Crystal & Space group & Theory & Theoretical electronic band gap [eV] & expt. \\
\hline
Sr2YTaO6 & I4/m & HSE06 & 5.46 & Sr2YTaO6 (P21/c): optical gap 4.7 eV (at room temperature, from the onset of optical absorption) \\